Computed values

USbBi (space group P4/nmm) (+3.6% biaxial strain in the (001) plane) was studied in HISS, where its DOS within ~0.4 eV of EF equals 0.321 states/eV per atom and its max. atomic spin moment ms equals 2.073 μ_B. Within HSEsol, orthorhombic beryllium silicon nitride is found to have a calculated bandgap energy of 6.38 eV. iron monoboride (space group No. 62) (udud magnetic order) was studied in PBEsol+SOC, where its net magnetic moment μ equals 0.00 Bohr magnetons per atom. Measurements on FeB (FeB type, Pnma) find a saturation moment per atom of 0.56 μB (bulk magnetic measurements). the Mo-Ir-Ni compound MoIrNi (space group No. 11) (-1.5% biaxial strain in (001), no Poisson relaxation) was studied in HSE, where its calculated bandgap energy equals 0.00 eV. Within r2SCAN+D3(BJ), C10H8N2S2 (space group No. 14) (at 1.5 GPa) is found to have a cell volume per atom of 9.6 Å^3/atom. In the lab, C10H8N2S2 (P21/c) at ambient pressure shows a volume of 10.94 Å³/atom (153 K, diffraction). Within vdW-DF-cx, molybdenum aluminum nitride (Mo2AlN) (space group No. 194) is found to have a DOS within ~0.2 eV of EF of 0.780 states/eV per atom. Within HSE, the Sr-Au-Ag compound Sr2Au3Ag4 (space group No. 69) (+0.75% [001] uniaxial strain) is found to have a calculated bandgap energy of 0.00 eV. MgZnSn2Sb4 (space group I-4) was studied in PET-OMAD-S (machine-learned potential), where its formation enthalpy equals -0.05 eV per atom. Al7PN2Sb4 (space group No. 160) was studied in GGA-PBEsol, where its DOS within ~0.4 eV of EF equals 0.189 states/eV per atom. Within PBEsol+U, magnesium orthogermanate (space group No. 122) is found to have a calculated minimum direct band gap of 3.281 eV. When Mg2GeO4 (spinel, Fd-3m) is measured, the optical gap is 5.1 eV (film, spectroscopic ellipsometry). CoFe (space group P-3m1) was studied in LDA, where its DOS within ~0.4 eV of EF equals 1.023 states/eV per atom, its spin polarisation in the vicinity of the Fermi level equals -49.83 % and its max. atomic spin moment ms equals 2.573 μ_B. When CoFe (CuZn type, Pm-3m) is measured, the ordered moment is 3 μB (for Fe, ordered state). Within HSE, barium fluosilicate (space group No. 148) is found to have a calculated minimum direct band gap of 9.984 eV and a median optical transition energy of 19.44 eV. molybdenum tungsten iridium germanide (MoWIr6Ge8) (space group No. 146) (at 16 GPa) was studied in GGA-PBEsol, where its cell volume per atom equals 13.8 Å^3/atom. niobium cobalt silicide (NbCo2Si) (space group No. 225) was studied in rMGGAC, where its net magnetic moment μ equals 0.74 Bohr magnetons per atom. Within GGA-PBEsol, the Cr-Ir compound CrIr3 (space group No. 194) (+0.75% [0001] uniaxial strain) is found to have a net magnetic moment μ of 0.12 Bohr magnetons per atom. the La-Cu-Al-Sn compound La2Cu3AlSn4 (space group No. 115) was studied in r²SCAN, where its cell volume per atom equals 22.1 Å^3/atom. calcium magnesium sulfide (CaMg2S3) (space group No. 12) was studied in HSE, where its transverse sound velocity vt of the polycrystalline aggregate equals 4.215 km s⁻¹ and its Debye temperature from elastic constants equals 517.7 K. silver hydrogen difluoride (space group No. 194) (+2.4% biaxial strain in (0001), no Poisson relaxation) was studied in GGA-PBEsol (remark: doubtful), where its directionally averaged hole effective mass (harmonic mean) equals 5.191 m₀. rubidium monouranate (space group No. 139) was studied in rVV10+U, where its conduction-band effective mass equals 2.13 m₀. Within rMS-RPBEl, Ac2SiI2 (space group No. 164) (-2% isotropic strain within the (0001) plane) is found to have a calculated bandgap energy of 0.32 eV. titanium vanadium carbide (Ti3VC3) (space group No. 63) was studied in r²SCAN, where its DOS within ~0.4 eV of EF equals 0.426 states/eV per atom, its G_VRH equals 135.0 GPa, its isotropic Young's modulus in the Voigt–Reuss–Hill (VRH) scheme equals 335.2 GPa, its νH equals 0.241, its polycrystalline P-wave velocity equals 8.980 km s⁻¹ and its transverse sound velocity vt of the polycrystalline aggregate equals 5.243 km s⁻¹. CuNbO3 (space group P21/c) (+1.6% biaxial strain in the (100) plane) was studied in HSE, where its calculated bandgap energy equals 1.81 eV. When unstrained CuNbO3 (phase not stated) is measured, the band gap is 2.0 eV (approximate). Within HSE06+D3, C10H10F6ClN2P (space group No. 12) (strained +3% in shear between [100] and [010]) is found to have a nearest-neighbor distance averaged over all atoms of 1.251 angstrom, a smallest first-neighbour distance of phosphorus of 1.614 angstrom and a first-shell P bond distance (max.) of 1.615 angstrom. the Rh-Co-Ag compound Rh3Co4Ag (space group No. 8) was studied in PET-OMat-S (machine-learned potential), where its cell volume per atom equals 13.1 Å^3/atom. Within r²SCAN, the Sc-Ti-Pd compound ScTiPd6 (space group No. 123) is found to have a cell volume per atom of 15.3 Å^3/atom. HT-TiPtGe (strained +4.5% in shear between [001] and [100]) was studied in r²SCAN, where its energy difference ΔE with respect to the unstrained lattice equals 8.766 meV atom⁻¹ and its shear stress equals 3.975 GPa. the Mn-Co-Rh-Al compound Mn4CoRh7Al4 (space group No. 215) was studied in GGA-PBEsol, where its ρ equals 8.842 g/cm^3, its nearest-neighbor distance averaged over all atoms equals 2.543 angstrom, its length of lattice vector a equals 5.924 angstrom and its ⟨d⟩ from the Rh site to its 8 NNs equals 2.570 angstrom. Within rVV10, Ca6SO2Br6 (space group No. 162) (keeping the Ca6SO2Cl6 lattice) is found to have an elastic modulus C13 of 40.57 GPa, an elastic modulus C33 of 91.51 GPa, an elastic modulus C44 of 25.27 GPa and a νH of 0.310. Ge3Sn2Se2Te3 (space group No. 12) was studied in PET-OMat-S (machine-learned potential), where its cell volume per atom equals 27.6 Å^3/atom. Within PET-OMAD-S (machine-learned potential), tantalum selenide (Ta2Se3) (space group No. 11) (+1.5% [100] uniaxial strain) is found to have a cell volume per atom of 19.5 Å^3/atom. Within CHGNet 0.3.0+D3(BJ) (machine-learned potential), C7H4Cl2O (space group No. 4) (remark: without LO-TO splitting) is found to have a highest optical phonon frequency at Γ of 3234 1/cm. Zn2GaBiO6 (space group R3) was studied in TPSSh, where its cell volume per atom equals 11.1 Å^3/atom.